Calculated properties

Within strained cells' levels (r2SCAN, without spin-orbit coupling), ZnGaON (space group Pmc21) is found to have a holes' deformation potential of 2.9 eV.
Within r2SCAN+rVV10, trigonal Bi4Ga2S9(01-12) surface (space group P-3c1, No. 165) is found to have a surface energy of 0.33 J/m2.
orthorhombic CsNdTe3Zn(010) surface (space group Cmcm, No. 63) was studied in r2SCAN+rVV10, where its surface energy equals 0.29 J/m2.
Within r2SCAN, from the optical spectrum, trigonal C3Ta2Zr (space group P-3m1, No. 164) is found to have a plasma energy of the free electrons of 6.31 eV.
Within hybrid DFT (HSE06), tetragonal Bi2ILaO4 (space group P4/mmm, No. 123) is found to have a formation energy of -1.90 eV/atom.
orthorhombic Al3Sc7(121) surface (space group Immm, No. 71) was studied in DFT (PBEsol), where its work function equals 3.73 eV.
monoclinic LaS6Y3 (space group P2_1/m, No. 11) was studied in G0W0 from r2SCAN, with spin-orbit coupling where it matters, averaged at 300 K, over all directions, where its mean hole mass by G0W0 equals 0.705 mₑ.
Within DFT (r2SCAN), Sc3NbP2 (space group Pmc21) is found to have a shear modulus of 69 GPa and a Young's modulus of 174 GPa.
Within hybrid DFT (HSE06), rhombohedral GeSc2Te (space group R-3m, No. 166) is found to have a computed band gap of 0.00 eV.
Within r2SCAN+U, monoclinic Fe2H2O10Sb2Zn (space group P2_1/c, No. 14) is found to have a formation energy of -1.43 eV/atom.
orthorhombic AlLuPt (space group Pnma, No. 62) was studied in DFT (r2SCAN), where its bulk modulus equals 130 GPa.
trigonal GeInO3 (space group P-31m, No. 162) was studied in DFT (r2SCAN), where its magnetic moment equals 0.00 μB/atom.
Within BSE on r2SCAN, tetragonal ClNTh (space group P4/nmm, No. 129) is found to have a linear dichroism of the Cl K edge of 0.07 Mb and a depth of the Cl K edge's first peak under the conduction band by the Bethe-Salpeter equation of -1.0 eV.
K2CoV2O7 (space group P-421m) (temperature: 100) was studied in Boltzmann equation in r2SCAN+U, where its mean width of the phonons, as a share of their frequency, at 100 K by the Boltzmann equation in r2SCAN+U equals 1.80 % and its share of the lattice thermal conductivity that is tunnelling between modes at 100 K by the Boltzmann equation in r2SCAN+U equals 8.33 %.
orthorhombic Ca3Ga2Pd2 (space group Pbcm, No. 57) was studied in DFT (r2SCAN), where its magnetic moment equals 0.00 μB/atom.
orthorhombic B3C2Y2 (space group Cmmm, No. 65) was studied in optB86b-vdW, where its density equals 4.63 g/cm³, its energy above competing phases equals 7 meV/atom and its states at Fermi level equals 0.32 per eV per atom.
Within HSEsol, α-B3BiO6 is found to have a volume of 11.3 Å³/atom. As measured, it has a volume of 11.13 Å³/atom (diffraction).
Within r2SCAN+rVV10, tetragonal La4SrTe5 (space group I4/mmm, No. 139) is found to have a bulk modulus of 55 GPa.
Within HISS, tetragonal AgGaS4Zn2 (space group I-42m, No. 121) is found to have a computed band gap by HISS of 3.25 eV and a computed excess of the least direct gap over the band gap by HISS of 0.00 eV.
Within DFT (r2SCAN), cubic Mn2PdS4 (space group Fd-3m, No. 227) is found to have a largest atomic moment of 3.41 μB, a magnetisation of 0.57 T, a size of the spin polarisation at Fermi level of 77 % and a lead of parallel spins over the best other order of 51 meV per magnetic atom.
Within r2SCAN+U, cubic Fe4MnO8Zn (space group F-43m, No. 216) is found to have a density of 5.12 g/cm³ and an energy above competing phases of 0 meV/atom. When Mn0.5Zn0.5Fe2O4 (alloy, spinel, Fd-3m) is measured, the density is 5240.5 kg/m³ (powder, nanostructure, X-ray density, nanocrystalline, nominal composition, secondary Fe2O3 phase present, X-ray diffraction).
Within r2SCAN+rVV10, rhombohedral Au10Bi3Ca2 (space group R3m, No. 160) is found to have a density of 14.13 g/cm³, an energy above competing phases of 10 meV/atom, a cohesive energy of 3.68 eV/atom and a states at Fermi level of 0.32 per eV per atom.
orthorhombic Ru2Ta (space group Pnma, No. 62) was studied in Eliashberg theory (on r2SCAN's linear response, with PBEsol's spin-orbit correction), where its product of λ and the phonons' mean square energy in r2SCAN, with any correction for spin-orbit coupling equals 165 meV² and its logarithmic mean energy of the phonons that couple in r2SCAN, with any correction for spin-orbit coupling equals 17.3 meV.
Within hybrid DFT (HSE06), monoclinic BaO3Te (space group P2_1/m, No. 11) is found to have a magnetic moment of 0.00 μB/atom.